Calculated properties

Within PBEsol, fluorite-type Al2Pt is found to have an energy of formation of -0.9 eV per atom. In experiments on it, the formation enthalpy is -252 kJ/mol, or -0.8706 eV/atom (quoted from the de Boer and Pretorius compilations).
Within PBE+D3, ordered Cd0.5Hg0.5CaS2 in P3m1 is found to have a volume of 28 Å³ per atom.
Ga3Li in Pm-3m ((111) biaxial strain, ε = -2.4%) was studied in PBEsol (remark: without LO-TO splitting), where its top optical phonon equals 348 cm⁻¹.
NbPtYZn in Pm was studied in PBE, where its volume equals 20 Å³ per atom.
Ga2In3N6Sc in C2/m was studied in PBE0, where its computed smallest direct gap equals 3.312 eV.
An ultrathin sheet of Se2W (+2% in-plane biaxial strain) was studied in HSE06@PBE, where its computed smallest direct gap equals 1.782 eV.
Within PET-OMat-S (machine-learned potential), Ba2Mn2Sb3Bi in Immm (-1.5% biaxial strain in the (001) plane) is found to have an energy relative to the unstrained cell of 2.209 meV/atom and a mean in-plane stress, positive in tension of -0.705 GPa.
NbHfO4 in Cmmm (on the lattice of NbTiO4) was studied in MACE-MPA-0 (machine-learned potential) (remark: without LO-TO splitting), where its top optical phonon equals 768 cm⁻¹.
Within PW91, stishovite (SiO2) in P42/mnm is found to have a computed band gap of 5.6 eV. As measured, SiO2 (P42/mnm) has an optical gap of 8.75 eV (single crystal, 290 K, optical absorption threshold).
In4Sn3Pb in I-42m was studied in MACE-MPA-0 (machine-learned potential), where its energy of formation equals 0.1 eV per atom.
Within PET-OMAD-S (machine-learned potential), AlLuSn in Imma is found to have a shear modulus (Hill average) of 23.25 GPa and a Young's modulus (Hill average) of 62.91 GPa.
Mn2NdSi2 in I4/mmm was studied in PBEsol, where its lattice constant a equals 3.873 Å, its lattice constant c equals 10.45 Å, its density equals 6.572 g/cm³, its mean distance to the nearest neighbour equals 2.481 Å, its shortest distance from Mn to its first shell of neighbours equals 2.345 Å and its longest distance from Mn to its first shell of neighbours equals 2.345 Å. In the lab, it shows a = 3.996, c = 10.478 Å (diffraction).
Within PBE, CCr4Mo4N7 in P3m1 ((0001) biaxial strain, ε = +1%) (remark: doubtful) is found to have a computed band gap of 0.0 eV.
Within PBE+D3(BJ), BiSbSe3 in Pnma (uniaxial [010] strain of -2%) is found to have an energy relative to the unstrained cell of 2.217 meV/atom and a uniaxial stress, positive in tension of -1.327 GPa.
CoPtRuSi6 in I4mm was studied in PBEsol, where its volume equals 14 Å³ per atom.
Within PBE, ordered Ba0.5Sr0.5MnO3 in P-6m2 (spin-unpolarized) is found to have a volume of 13 Å³ per atom.